Calculated properties

| Crystal | Symmetry | Case | Functional | Remark | Result | experimental value |
|---|---|---|---|---|---|---|
| CoNaO$_{2}$ | P6$_{3}$/mmc | temperature: 300 | Boltzmann equation in PET-MAD, on a structure that the potential relaxed and DFT didn't | - | mean phonon thermal conductivity κ$_{ph}$ at 300 K from the Peierls-Boltzmann equation with a learned interatomic potential 31.38 W/m-K; isotopically pure mean κ$_{L}$ at 300 K (MLIP, BTE) 31.41 W/m-K; four-phonon scattering fraction for heat-carrying phonons at 300 K (BTE, MLIP) 6 %; phonon mean free path at 50% cumulative lattice thermal conductivity at 300 K (BTE, machine-learning potential) 24.3 nm | CoNaO2 (R-3m): thermal conductivity 37 W/(m K) (in the basal plane, 300 K) |
| Al$_{5}$Sc$_{7}$Zr$_{8}$ | P4/m | - | DFT-r2SCAN | the magnetic order is undecided | highest magnetic moment on any atom 0.19 μ_B; magnetization 0.05 T; magnitude of the spin polarization at the Fermi level 3 %; lowest energy among non-FM spin configurations, referenced to FM 0.0 meV per magnetic atom | - |